Calculated properties

In experiments on Al2O3 (R-3c), the band gap is 8.8 eV (α, direct). With HSE06 hybrid DFT, we obtain for alpha-Al2O3 in R-3c a calculated largest E_g near the Fermi energy of 8.153 eV and a calculated energy separation between the highest filled and lowest empty states of 8.153 eV.

With HSE03, we obtain for GeAs2Te4 in R-3m a calculated largest E_g near the Fermi energy of 0.385 eV and a calculated energy separation between the highest filled and lowest empty states of 0.385 eV.

Experiment gives Ga2Te5 (I4/m) a smallest direct gap of 1.36 eV (film, optical absorption corrected for scattering). With DFT-LDA, we obtain for Pd_Ga in Ga₂Te₅ in I4/m, No. 87 (substitution level 1/8) a calculated largest E_g near the Fermi energy of 0.546 eV and a calculated energy separation between the highest filled and lowest empty states of 0.000 eV.

With r2SCAN meta-GGA, we obtain for N_O (site 4 of 4) in BaPbHf₂O₆ in Pmm2, No. 25 (4.17% N doping) a calculated largest E_g near the Fermi energy of 2.496 eV and a calculated energy separation between the highest filled and lowest empty states of 0.970 eV.

Calculations on P_As in CuCo₂As₂O₈ in P-1, No. 2 (substitution level 1/8) with HSEsol (remark: doubtful) yield a calculated largest E_g near the Fermi energy of 2.622 eV.

Calculations on Vac_Ge⁰ (site 2 of 3) in Ge₅Si₇ in P2, No. 3 (calculated in a cell of 48 atoms) with HSE06 hybrid DFT yield a calculated largest E_g near the Fermi energy of 0.318 eV and a calculated energy separation between the highest filled and lowest empty states of 0.000 eV.

As measured, undoped HfO2 (monoclinic, P21/c) has a band gap of 5.7 eV. Calculations on Br_O (3-fold site) in monoclinic HfO₂ (substitution level 1/16) with HSE06 hybrid DFT yield a calculated largest E_g near the Fermi energy of 3.715 eV, a calculated energy separation between the highest filled and lowest empty states of 1.116 eV, a cell spin magnetic moment of 1 μB and a largest on-site spin moment of 0.195 μB.

With r2SCAN meta-GGA, we obtain for Ge_Sb in BaSrSbI in R3m, No. 160 (substitution level 1/7) (remark: doubtful) a calculated largest E_g near the Fermi energy of 0.598 eV.